DFT results

Measurements on Mo2C (Pbcn) find a = 4.731 Å (powder XRD, on the paper's own axes). Measurements on unstrained Mo2C (orthorhombic, Pbcn) find a density of 9.18 g/cm³ (298 K). Calculations on Mo2C (Pbcn) (-1.5% uniaxial strain along [100]) with PBE yield an a-axis lattice constant of 4.676 Å, a lattice constant b of 6.082 Å, a c of 5.241 Å, a density of 9.085 g/cm^3, a mean nearest-neighbor separation of 2.097 Å and a shortest Mo–neighbor distance in the first coordination shell of 2.097 Å. With PBE+D3(BJ), we obtain for TaMo3S8 (No. 187) (+3% uniaxial strain along [0001]) an atomic volume of 18.2 Å^3/atom. With PBE, we obtain for In2Ga3AlN6 (No. 156) a calculated VBM–CBM gap of 0.46 eV. Calculations on LuLaRu6Sn4 (No. 191) (at 3 GPa) with PBEsol (remark: doubtful) yield an electronic density of states near the Fermi level (within about 0.4 eV) of 1.078 states/eV per atom. Calculations on Ag2CuPb (Pmn21) with MS2 yield an electronic density of states near the Fermi level (within about 0.2 eV) of 0.281 states/eV per atom. With PBEsol, we obtain for Ga4P2SbAs (No. 8) an atomic volume of 22.7 Å^3/atom. Calculations on an ultrathin sheet of P2SeS2 with HSE06 yield an ionization energy of 6.54 eV. With PBE, we obtain for La2ScFeO6 (P4/mmm) (at 6 GPa) an atomic volume of 12.1 Å^3/atom.